DFT results

Q: What does MACE-MPA-0 (machine-learned potential) give for C1 N2 Nb2 Ta2 in #22?
A: The volume is 12.1 Å³/atom.

Task: estimate the PBEsol result for magnesium cadmium oxide (MgCdO$_{2}$) in #123.
Answer: volume 11.6 Å³/atom

Q: What does PET-MAD-S 1.6 (machine-learned potential) give for Mn3Ir in P63/mmc?
A: The volume is 11.5 Å³/atom.

Task: estimate the r2SCAN result for ZrSiS (zirconium silicon sulfide) in #129.
Answer: volume 17.1 Å³/atom
In experiments on ZrSiS (P4/nmm), the volume is 16.95 Å³/atom (diffraction).

Q: What does PET-OMat-S (machine-learned potential) give for ZrTi2VSi4 in Pmmm?
A: The volume is 15.1 Å³/atom.

Task: estimate the BLYP result for rock-salt scandium monobismuthide in #225.
Answer: volume 29.0 Å³/atom

Task: estimate the PBEsol+D3 result for In4 S1 Se3 in #12.
Answer: volume 27.9 Å³/atom

Task: estimate the PET-OMAD-S (machine-learned potential) result for CaN$_{2}$ (calcium pernitride) in #139.
Answer: volume 12.4 Å³/atom